Simulation summary

Calculations on lanthanum indate in Ibca with r²SCAN+rVV10 yield a calculated bandgap of 2.12 eV.
With HSE06, we obtain for c-sodium tetraselenophosphate a calculated bandgap of 2.01 eV.
Calculations on La18Mn8GaSb36 in C2 with r2SCAN yield a calculated bandgap of 0.00 eV.
In experiments on In0.75Al0.25P (alloy, P63mc), the band gap is 2.05 eV (nanostructure, 300 K, cathodoluminescence). Calculations on ordered In0.75Al0.25P in I-42m with HSE06 yield a calculated bandgap of 2.05 eV.
Calculations on Ba2BiInO6 in Fm-3m with r2SCAN yield a calculated bandgap of 0.08 eV.
When Y3Al5O12 (Ia-3d) is measured, the band gap is 6.6 eV (garnet). Calculations on YAG (Y3Al5O12) in Ia-3d with PBEsol yield a calculated bandgap of 4.51 eV.
Calculations on LiCuAl2S4 in I-4 with HSE06 yield a calculated bandgap of 3.63 eV.
With HSEsol, we obtain for KAgBiCl5 in P-1 (spin-unpolarized) a calculated bandgap of 3.43 eV.
Calculations on Sc2TiO5 in Pnma with HSE06 yield a calculated bandgap of 5.04 eV.
Calculations on Ga4SnSb2Te in I-4 with G0W0 with spin-orbit coupling yield a calculated bandgap of 0.44 eV.
Calculations on CaPbAl4O8 in Imm2 with G0W0 with spin-orbit coupling yield a calculated bandgap of 5.89 eV.
With PBEsol, we obtain for Nb3Cr3N in Fd-3m a calculated bandgap of 0.00 eV.
Calculations on Ba2BeN2 in I4/mmm with HSE06 yield a calculated bandgap of 1.71 eV.
Calculations on Y8NbV7O32 in I-4 with B3LYP yield a calculated bandgap of 4.71 eV.
With HSE06, we obtain for CsY3Cu2Te6 in C2/m a calculated bandgap of 1.11 eV.
Calculations on Y4TiN4 in R-3m with r2SCAN yield a calculated bandgap of 0.00 eV.
With HSE06, we obtain for SrGa2B2O7 in Cmcm a calculated bandgap of 5.99 eV.
With PBEsol, we obtain for layered LiMoO2 in R-3m a calculated bandgap of 0.00 eV.
With HSE06, we obtain for Rb3SmF6 in P21/c (remark: 4f levels left out) a calculated bandgap of 8.43 eV.
Calculations on AuSeO3 in P-1 with an optimally tuned hybrid with spin-orbit coupling yield a calculated bandgap of 3.34 eV.
Measurements on MgTa2O6 (P42/mnm) find a band gap of 4.28 eV (absorption edge in optical transmission). With HSE06, we obtain for magnesium tantalate in Pm-3 a calculated bandgap of 4.52 eV.
With r2SCAN, we obtain for Ir16GaSi15 in Cm a calculated bandgap of 0.00 eV.
With HSE06, we obtain for Ca4AuZr3V8O32 in Cm a calculated bandgap of 1.34 eV.
Calculations on MgCd2Se3 in Cmc21 with DD-r²SCANH with spin-orbit coupling yield a calculated bandgap of 2.68 eV.
With G0W0 with spin-orbit coupling, we obtain for RbAsO2 in Pbcm a calculated bandgap of 6.44 eV.
Calculations on Sr3Nb2O8 in R-3m with DD-RSH-CAM with spin-orbit coupling yield a calculated bandgap of 7.42 eV.
With an optimally tuned hybrid, we obtain for MgTiN2 in R-3m a calculated bandgap of 1.11 eV.
With HSE06, we obtain for BaPt2O6 in P-31m a calculated bandgap of 0.00 eV.
With r²SCAN+rVV10, we obtain for Cs2Ge2S5 in C2/c a calculated bandgap of 2.96 eV.
With r2SCAN, we obtain for TlSmF4 in Pnma (remark: 4f levels left out) a calculated bandgap of 3.91 eV.
Calculations on Ba2Rh2Sn in Immm with r2SCAN yield a calculated bandgap of 0.00 eV.
With HSE06, we obtain for NiC4O4 in Pa-3 a calculated bandgap of 5.27 eV.